Calculated properties

Crystal & Symmetry & System & Method & Volume [Å³ per atom] & experiment \\
\hline
Ti3MoN4 & R-3m & +3% biaxial strain in the (0001) plane & MACE-MPA-0 (machine-learned potential) & 10 & - \\
VMn$_3$Se$_6$ & R$\bar{3}$, no. 148 & (0001) biaxial strain, ε = +0.8% & SevenNet-0 (machine-learned potential) & 21 & - \\
BiPbF$_7$ & P$\bar{1}$, no. 2 & - & r²SCAN+rVV10 & 15 & - \\
Ta$_2$Co & I4/mcm, no. 140 & - & rMS-RPBEl & 15 & volume = 15.49 Å³/atom (diffraction) \\
Ti$_3$Cu & Pm$\bar{3}$m, no. 221 & - & DFT (PBEsol) & 15 & Ti3Cu (P4/mmm): volume = 15.53 Å³/atom (diffraction) \\
PN$_2$Cl$_5$ & P1, no. 1 & - & PET-MAD-S 1.6+D3(BJ) (machine-learned potential) & 26 & - \\
Na4Ga3Ge & Pmm2 & - & DFT (PBEsol) & 26 & - \\
AuVS2 & R-3m & at 15 GPa & DFT (PBEsol) & 14 & AuVS2 (P63/mmc) at ambient pressure: volume = 16.49 Å³/atom (diffraction) \\